half-Heusler HfPtSn, no spin / r2SCAN / modulus of rigidity 74 GPa / Young's modulus of elasticity 190 GPa
Ba2AgRuO5 (space group P4/mmm, no. 123) / r2SCAN linear response / magnon bandwidth from linear-response theory 79 meV / paramagnetic Curie temperature θ_p from linear-response theory -430 K / spin-wave velocity (linear response) 46.0 km s⁻¹
CdMn4O5 (space group R-3m, no. 166) / r2SCAN+U / net spin moment 0.0 μB/atom
Sr2HfO4 (space group Pbam, no. 55) / r2SCAN / net spin moment 0.0 μB/atom
K2Ta3Se9 (space group Cm, no. 8), no spin / r2SCAN / ρ 5.49 g/cm3 / cohesive energy of the solid 4.35 eV atom⁻¹ / DOS at the Fermi level 0.227 per eV per atom
LaSn (space group Fm-3m) / PBE / enthalpy of formation -0.6 eV atom⁻¹
TiSbI3Cl4 (space group R-3, no. 148) / r2SCAN+D4 / ρ 3.45 g/cm3 / E_compound − E_competing phases 15 meV atom⁻¹
Na2CuO3 (space group P-1, no. 2), no spin / r2SCAN / ρ 3.71 g/cm3 / cohesive energy of the solid 3.57 eV atom⁻¹
AuI2Cl (space group Cm, no. 8) / r2SCAN+rVV10 / atomic volume 32 Å3/atom
LaNi2Sb2 (space group P4/nmm) / r2SCAN+rVV10 / enthalpy of formation -0.8 eV atom⁻¹
Zr2Re3Fe (space group P63/mmc, no. 194) / r2SCAN / ρ 13.12 g/cm3 / cohesive energy of the solid 6.82 eV atom⁻¹ / DOS at the Fermi level 0.559 per eV per atom
Mn3InCr2O9 (space group P63cm, no. 185) / r2SCAN / atomic volume 11 Å3/atom
NiCu2Al5 (space group R3m, no. 160) / r2SCAN / net spin moment 0.0 μB/atom
La2LuAlO6 (space group R-3, no. 148) / r2SCAN / ρ 7.51 g/cm3 / E_compound − E_competing phases 57 meV atom⁻¹ / cohesive energy of the solid 6.93 eV atom⁻¹
LiPdCl3 (space group R3c) / r2SCAN+rVV10 / calculated band gap 1.1 eV
Cs2Ba4Si2O8(O2) (space group I4/m) / r2SCAN / net spin moment 0.0 μB/atom
LiFePO4 (space group Cmcm) / HSE06 / bandgap calculated with the HSE06 hybrid functional 4.17 eV
LaZrF7 (space group P21/m, no. 11) / r2SCAN+rVV10 / atomic volume 13 Å3/atom
Al2Nb7O11 (space group P-3m1, no. 164) / r2SCAN / enthalpy of formation -2.5 eV atom⁻¹
Y2FeBr2 (space group P-3m1, no. 164), no spin / r2SCAN+rVV10 / atomic volume 26 Å3/atom
GaGe2 (space group I41/amd, no. 141) / r2SCAN / enthalpy of formation 0.1 eV atom⁻¹
BaAuBi (space group F-43m, no. 216) / r2SCAN with spin-orbit coupling / E_inv (r2SCAN, negative for inverted bands) -2.21 eV
γ-sodium ferrite / PBE / net spin moment 0.0 μB/atom [expt.: NaFeO2 (R-3m): saturation moment per atom = 1.25 μB (in a saturating field, pulsed-field magnetization to 25 T)]
NaSnSb (space group R3m, no. 160) / r2SCAN / ρ 4.57 g/cm3 / cohesive energy of the solid 2.60 eV atom⁻¹